{"compound": "Lu3HfPd4", "space_group": "Cm", "system": "uniaxial strain ∥ [001]: +1.6%", "method": "DFT-PBEsol", "V/N [Å³/atom]": 20}
{"compound": "RuPdGe2", "space_group": "P4/mmm", "method": "DFT-PBEsol", "DOS near EF (about ±0.2 eV) [states/eV per atom]": 0.496, "avg. Fermi velocity vF [10⁵ m/s]": 5.021, "VRH shear modulus G [GPa]": 42.39, "modulus of elasticity (Hill average) [GPa]": 118.1, "elastic modulus C11 [GPa]": 272.7, "elastic modulus C12 [GPa]": 133.1}
{"compound": "Rb2LiGaF6", "space_group": "Fm-3m", "method": "DFT-PBEsol", "V/N [Å³/atom]": 14, "experiment": "Rb2LiGaF6 (R-3m): volume = 14.17 Å³/atom (diffraction)"}
{"compound": "K2PdF3Br", "space_group": "Amm2", "method": "DD-RSH-CAM", "computed smallest direct gap [eV]": 5.228}
{"compound": "Sc2ZrN2", "space_group": "R-3m", "method": "HSE03+SOC", "computed bandgap [eV]": 0.0}
{"compound": "InGa3PSb3", "space_group": "Pmm2", "system": "same cell size and shape as InAl3PSb3", "method": "DFT (r2SCAN)", "lowest ω_opt(Γ) (< 0 if imaginary) [cm-1]": 40.50}
{"compound": "TiAuAl", "space_group": "Immm", "method": "hybrid DFT (HSE06)", "remark": "doubtful: it includes the strain energy of another functional's geometry", "ΔHf [eV/atom]": -0.5}
{"compound": "CsNa2As", "space_group": "Fm-3m", "method": "DFT (r2SCAN)", "V/N [Å³/atom]": 29}